DFT results

crystal  space group  theory  mean atomic volume [A^3/atom]  observed
ZrMo2O8  P-3m1  HSE06+D3  16.5  ZrMo2O8 (C2/c): volume = 13.00 Å³/atom (diffraction)